Crystal	Space group	Case	Method	Formation energy [eV/atom]	observed
tetragonal Ba$_3$P$_2$	I$\bar{4}$2d	-	r2SCAN+rVV10	-1.26	Ba3P2 (phase not stated): formation enthalpy -118 kcal/mol (298 K)
zinc-blende FeN	-	no spin	r²SCAN	-0.02	-
orthorhombic ZnSnN2	Pna21	-	r2SCANh	-0.09	-
orthorhombic GaTi$_6$N$_4$	Cmcm	-	r²SCAN	-1.58	-
rhombohedral CdAl$_4$P$_4$Se	R3m	-	r²SCAN	-0.72	-
cubic Nd$_2$Sn$_2$O$_7$	Fd$\bar{3}$m	-	r²SCAN	-2.79	formation enthalpy -3061 kJ/mol (drop solution calorimetry with the oxides' enthalpies)
rhombohedral AlGeTe	R$\bar{3}$m	-	r²SCAN	-0.35	-
orthorhombic SiTe	Cmc2$_1$	-	vdW-DF3-opt2	0.03	-
α-Bi$_2$Ti$_4$O$_{11}$	-	-	r²SCAN	-2.75	-
gurimite (Ba$_3$V$_2$O$_8$)	-	-	r2SCAN+U	-3.08	-
Ti5Si	R32	-	LDA	-0.32	-
cubic Ir$_7$Zn	Fm$\bar{3}$m	-	r²SCAN	-0.04	-
Sc5HfN4	C2/m	-	r²SCAN	-1.72	-
monoclinic PdHfTe$_2$	P2$_1$/c	-	r2SCAN+rVV10	-0.80	-
monoclinic Th$_3$IrTe$_2$	C2/m	-	r2SCAN+rVV10	-1.29	-
monoclinic Y$_6$C$_2$N	C2/m	no spin	r²SCAN	-0.69	-